According to MS2, tetragonal Ca₂Au₅Al₂ in P4/mmm, #123 (-1% biaxial strain in the (100) plane) (remark: doubtful) has a D(E) averaged from about 0.2 eV below to about 0.2 eV above E_F of 0.418 states/eV per atom.

Experiment gives Ba2GdSbO6 (Fm-3m) a band gap of 4.46 eV (UV-Vis reflectance). According to r²SCAN0, double perovskite Ba₂GdSbO₆ has a calculated bandgap energy of 6.84 eV.

At the MACE-MPA-0+D3(BJ) (machine-learned potential) level, trigonal LiIrS₂ in P3̄m1, #164 shows a bulk modulus B of 70 GPa.

At the rSCAN level, TiPt2Se6 in C2/m (remark: doubtful: it includes the strain energy of another functional's geometry) shows a ΔH_f of -0.68 eV per atom.

At the rev-vdW-DF2 level, trigonal Sn₃Cl₂Br₄ in P3̄m1, #164 shows a cell volume per atom of 32.7 Å³ per atom.

At the DFT-LDA level, rhombohedral Ba₂OsBiO₆ in R3̄, #148 shows a maximum spin magnetic moment on a single atom of 1.726 μ_B.

According to SOGGA, Fe2Pd3Pt2Ni in Amm2 (-4.5% uniaxial strain along [010]) has a magnetization M of 0.95 μB/atom.

According to PET-OMAD-S (machine-learned potential), tetragonal IrAl₈ in I4/mmm, #139 (-0.75% biaxial strain in the (110) plane) has a cell volume per atom of 15.1 Å³ per atom.

At the r2SCAN meta-GGA level, MgHg3Se4 in Amm2 shows a ρ_calc of 6.795 g/cm³ and a mean distance to the closest neighbouring atom of 2.631 Å.

According to PBEsol+D3(BJ), orthorhombic dipotassium ditelluride in Pbam, #55 (on the lattice of RbTe) has a calculated lowest direct bandgap of 0.707 eV.

According to DFT-LDA, Ge10H16O5 in P1 (at 2 GPa) has a calculated bandgap energy of 2.87 eV.

According to DFT (PBEsol), Sc2CrMnCSi2 in Cm (Cm order with 100% unlike pairs) has a D(E) averaged from about 0.4 eV below to about 0.4 eV above E_F of 0.605 states/eV per atom, a spin polarisation of the electronic states near the Fermi level of 3.63 % and a maximum spin magnetic moment on a single atom of 0.469 μ_B.

According to r2SCAN meta-GGA, HgMg4Se2Te3 in R3m (-0.8% uniaxial strain along [11-20]) has a m_h* (harmonic average over directions) of 0.296 m_0, a strain energy of 0.269 meV atom⁻¹ and a uniaxial stress (tension positive) of -0.343 GPa.

At the r2SCAN meta-GGA level, cubic LiZrRhSi in F4̄3m, #216 (remark: without LO-TO splitting) shows a highest Γ-point phonon frequency of 427 cm-1.

At the DFT (PBEsol) level, Ge3NbO8 in Cmmm shows a ρ_calc of 6.375 g/cm³, a mean distance to the closest neighbouring atom of 1.987 Å, a cell length a of 7.579 Å, a c lattice constant of 3.085 Å and an average distance from the Ge site to its 8 nearest neighbors of 2.109 Å.

At the r2SCAN meta-GGA level, Ruddlesden-Popper Sr₂HfO₄ shows a ΔH_f of -3.52 eV per atom.